DFT results

When monoclinic AlN4Sc2Y (P2/m) is calculated with GGA-PBEsol, the volume is 11.4 Å³/atom.

When trigonal CrLiS2 (P-3m1) is calculated with DFT-LDA, the volume is 14.7 Å³/atom. As measured, it has a volume of 15.57 Å³/atom (diffraction).

When HfTiCSi (R3m) (+1.5% biaxial strain in the (0001) plane) is calculated with GGA-PBE, the volume is 14.7 Å³/atom.

We ran PET-OMat-S (machine-learned potential) on orthorhombic SSe2Sn5Te2 (Imm2) and found that its volume is 29.6 Å³/atom.

When rhombohedral Ga2In3Sb5 (R3m) (biaxially strained by -3% in the (0001) plane) is calculated with GGA-PBEsol, the volume is 30.9 Å³/atom.

When Nb4TaN5 (I4/mmm) is calculated with GGA-PBEsol, the volume is 10.5 Å³/atom.

We ran SevenNet-l3i5 (machine-learned potential) on tetragonal CdS2Zn (P-4m2) (biaxially strained by +1% in the (110) plane) and found that its volume is 23.2 Å³/atom.

We ran r²SCAN on tetragonal AgAl12NiRh2 (I4/mmm) and found that its volume is 14.9 Å³/atom.

We ran rev-vdW-DF2 on hexagonal B2NSb (P-6m2) and found that its volume is 15.7 Å³/atom.

When orthorhombic Au2CuInSn4 (Pmn21) (1 GPa) is calculated with GGA-PBEsol, the volume is 22.6 Å³/atom.

We ran GGA-PBE on Fe4Co3Pt (Cmmm) and found that its volume is 12.2 Å³/atom.

We ran GGA-PBEsol on cubic perovskite rubidium tin triiodide and found that its volume is 46.4 Å³/atom. Measurements on RbSnI3 (Pnma) find a volume of 41.84 Å³/atom (diffraction).